DFT results

| compound | symmetry | experiment | functional | ΔHf [eV atom⁻¹] |
|---|---|---|---|---|
| AlB2-type TiB2 | - | formation enthalpy -1.04 eV/atom (298 K) | r2SCAN | -1.11 |
| covellite CuS | P63/mmc | formation enthalpy -53 kJ/mol, or -0.275 eV/atom (hexagonal) | RPBE | -0.14 |
| B2 ScIr | - | formation enthalpy -179.4 kJ/mol (powder, direct synthesis calorimetry) | vdW-DF3-opt2 | -1.06 |
| BaV2O6·H2O | P212121 | - | PBE | -2.25 |
| CrOCl | Pmmn | formation enthalpy -566.47 kJ/mol (298 K) | optB86b-vdW | -1.75 |
| Pr2Te4O11 | C2/c | - | RPBE | -1.63 |
| Cs2HgSn3Se8 | P2_12_12_1 | - | r2SCAN | -0.72 |
| YbCd6 | I23 | - | PBE0 | -0.21 |
| aragonite-type SrCO3 | - | formation enthalpy -290.9 kcal/mol (298 K) | HSEsol | -2.44 |
| cubic KNbO3 | - | KNbO3 (orthorhombic perovskite, Amm2): formation enthalpy -1336 kJ/mol (powder, 298 K, oxide melt solution calorimetry with thermochemical cycle) | rVV10 | -2.76 |
| Nb5Ge3 | I4/mcm | - | B3LYP | -0.45 |
| triclinic CuWO4 | - | formation enthalpy -1105 kJ/mol (298 K) | PBE+D3 | -1.57 |
| Na2ZnSn2S6 | Fdd2 | - | vdW-DF2 | -0.80 |
| rock salt ZrC | Fm-3m | formation enthalpy -47.8 kcal/mol | PET-OMat (a learned potential that was trained on PBE), at its own relaxed structure and not DFT's | -0.86 |
| In2BP3O12 | P6_3/m | - | PBE0 | -2.23 |
| Ti3O5(OH)2 | C2/m | - | PBEsol | -2.56 |
| Tl2TeI6 | P2_1/c | - | HSEsol | -0.39 |
| BIBO (BiB3O6) | - | - | HSE06, corrected for spin-orbit coupling | -2.16 |
| tetragonal γ-LiAlO2 | - | formation enthalpy -1188.7 kJ/mol (γ, 298.15 K, solution calorimetry) | rev-vdW-DF2 | -2.88 |
| CaTiSiO5 | C2/c | CaTiSiO5 (sphene): formation enthalpy -2596.6 kJ/mol (298.15 K) | MS2 | -3.15 |
| ZrAu2 | I4/mmm | - | PBE0 | -0.62 |
| B2 YMg | - | formation enthalpy -25.2 kJ/mol (powder) | B3LYP | -0.13 |
| spinel Sn3N4 | Fd-3m | - | HSE06 | 0.23 |
| Cs2Ag2TiS4 | P4_2/mcm | - | PBE+D3 | -1.02 |